{"formula": "NbPdTi2", "sg": "P4/mmm", "case": "(110) face, 9.0 Å slab", "xc": "r²SCAN", "work function φ [eV]": 4.16}
{"formula": "BiPd6Zr", "sg": "P4/mmm", "case": "Pd_Bi^× defect, 32-atom simulation cell", "xc": "LDA", "average DOS within approximately ±0.4 eV of the Fermi level [states/eV per atom]": 0.434}
{"formula": "anti-CdCl2-type Cs2O", "sg": "R-3m", "xc": "r²SCAN", "average volume per atom [Å3/atom]": 34.4, "measured": "volume = 33.10 Å³/atom (diffraction)"}
{"formula": "CSnTi3", "sg": "C2/m", "case": "vanadium on the Ti site (site 2 of 2), 1 of 18 replaced", "xc": "optB88-vdW", "remark": "doubtful: it includes the strain energy of another functional's geometry", "substitutional energy [eV]": 0.76}
{"formula": "L12 MgPt3", "case": "(111) face, 4.5 Å slab", "xc": "r²SCAN", "remark": "doubtful", "average DOS within approximately ±0.2 eV of the Fermi level [states/eV per atom]": 0.855}
{"formula": "ThCr2Si2-type As2BaRu2", "case": "Zn_As defect, 25% Zn-doped", "xc": "MS2", "average DOS within approximately ±0.4 eV of the Fermi level [states/eV per atom]": 0.535}
{"formula": "scheelite-type rubidium perrhenate", "case": "Tc_Re defect, 1 of 8 replaced", "xc": "HLE16", "calculated widest band gap in the vicinity of the Fermi level [eV]": 3.520, "calculated energy separation between the highest filled and lowest empty states [eV]": 3.520}
{"formula": "theta-Al2Cu", "sg": "I4/mcm", "case": "Nb_Cu defect, 12.5% Nb-doped", "xc": "vdW-DF2", "average DOS within approximately ±0.4 eV of the Fermi level [states/eV per atom]": 0.388}